Ba2Gd(CO3)2F3 (Pbcn): theory against experiment

Volume: calculated: r2SCAN 14.07 Å³/atom | measured: 14.06 Å³/atom (diffraction)